Computed values

PBE+D3(BJ) run on SnCuO2 (No. 99), neutral antisite Cu on the Sn sublattice, 32-site supercell, all Δμ = 0 relative to the elemental phases finished: defect formation energy = 1.96 eV
PBEsol run on HfZrO4 (No. 14) finished: calculated band gap = 3.73 eV
PW91 run on rock salt ScN (No. 225) finished: volume = 11.5 Å³ per atom [measured: volume = 11.46 Å³/atom (diffraction)]
PBE run on Ni2MnGa (No. 139), (100) face, 7.6 Å slab finished: net moment = 1.07 μB per atom
PET-OMAD-S+D3(BJ) (machine-learned potential) run on Al2AsP (No. 115) finished: energy of mixing from AlAs and AlP in the F-43m structure = 4.429 meV/atom
PBE run on BN (F-43m), (110) surface, 9.0 Å film finished: surface energy = 2.78 J/m²
r2SCAN+rVV10 run on Pb4SnS3Te2 (No. 107), (010) face, 6.2 Å slab (remark: doubtful: it includes the strain energy of another functional's geometry) finished: surface energy = 0.21 J/m²
r²SCAN run on Ti3Pd5 (No. 123), Pd-site Li (next to 5 Pd and 5 Ti), on 1 of 20 sublattice sites (remark: doubtful: it includes the strain energy of another functional's geometry) finished: substitution energy = 0.74 eV
Buckingham (force field) run on TiO2 (No. 62), (001) face, 4.5 Å slab finished: surface energy = 0.73 J/m² [measured: TiO2 (rutile, P42/mnm): mean surface energy = 2.2 J/m² (calorimetry)]
LDA run on In3PAs2 (No. 44) finished: bulk modulus = 64 GPa
LDA run on rock salt YN, (001) face, 4.9 Å slab (remark: doubtful: it includes the strain energy of another functional's geometry) finished: surface energy = 1.22 J/m²
vdW-DF-C09 run on Ni2GaBi (No. 31), (100) face, 8.1 Å slab finished: work function = 4.28 eV
HSE03 run on beta-Ge3N4 (P63/m) finished: calculated widest gap near the Fermi level = 3.249 eV, calculated gap between filled and empty levels = 3.249 eV
HSE06 run on CrGaO3 (No. 161) finished: calculated widest gap near the Fermi level = 4.396 eV, calculated gap between filled and empty levels = 4.396 eV, largest spin moment on one atom = 2.900 μB
r²SCAN run on Li2O (No. 225), (111) face, 5.3 Å slab finished: surface energy = 0.66 J/m²
PBEsol run on GeSi8C3 (No. 156), C-site S (site 3 of 3), on 1 of 9 sublattice sites finished: lattice constant a = 3.479 Å, lattice constant c = 17.72 Å, mean distance from the doped site to its 4 nearest neighbours = 2.462 Å, change in volume per atom = 4.230 %
HSEsol run on NaYF4 (R-3m), (11-20) surface, 3.8 Å film finished: electron affinity = 1.18 eV
HSE06@PBE run on Sn3Si3N8 (No. 6) finished: calculated widest gap near the Fermi level = 2.840 eV, calculated gap between filled and empty levels = 2.840 eV
PBE run on TiNbCN (No. 160) finished: density of states within about 0.4 eV of the Fermi level = 0.356 states/eV per atom
r2SCAN+rVV10 run on NiAl (No. 166) finished: energy of formation = -0.40 eV per atom [measured: NiAl (CsCl type, Pm-3m): formation enthalpy = -28.3 kcal/mol (298 K)]
r²SCAN run on Pb3ZrTi2O9 (No. 25), O-site Cl (site 3 of 6), on 1 of 18 sublattice sites (remark: doubtful) finished: net spin moment of the cell = 1 μB, largest spin moment on one atom = 0.255 μB
SevenNet-0 (machine-learned potential) run on GeSiO4 (No. 20), O-site F (site 2 of 2), on 1 of 16 sublattice sites finished: substitution energy = 0.93 eV
HSE06 run on CdI2-type MgBr2 (P-3m1), sheet, 2 layers finished: calculated smallest direct gap = 5.900 eV [measured: bulk MgBr2 (P-3m1): band gap = 8.2 eV]
PBEsol run on Ga2AlAs3 (Imm2), (100) surface, 6.0 Å film finished: mean distance to the nearest neighbour = 2.455 Å, distance between the film's outermost nuclei = 4.507 Å, shortest distance between two atoms = 2.441 Å
PBE run on BaSrH3NO6 (P-6) finished: energy of formation = -1.56 eV per atom
PBEsol run on ScIn2AlO6 (No. 146), In-site Zn (site 2 of 2), 25% Zn substitution finished: calculated widest gap near the Fermi level = 2.777 eV, calculated gap between filled and empty levels = 0.000 eV
PBEsol run on MgHg3ZnTe5 (No. 44) (remark: doubtful: the gap is so narrow that the bands may be crossed or inverted) finished: calculated smallest direct gap = 0.065 eV
PBE run on SnGeO4 (No. 65), (100) face, 9.7 Å slab finished: ionization potential = 7.63 eV
AM05 run on SnGe9 (Cm), neutral Ge vacancy (site 8 of 9), 30-atom cell finished: density of states within about 0.4 eV of the Fermi level = 0.230 states/eV per atom
PBE run on Sb2BiBrI2 (No. 4) finished: shortest distance between two atoms = 2.938 Å
PBEsol run on In3P2As (No. 164), P-site C, on 1 of 8 sublattice sites finished: substitution energy = 3.45 eV
PBEsol run on bcc Nb, (110) face, 9.3 Å slab finished: mean distance to the nearest neighbour = 2.744 Å, distance between the film's outermost nuclei = 6.740 Å, shortest distance between two atoms = 2.744 Å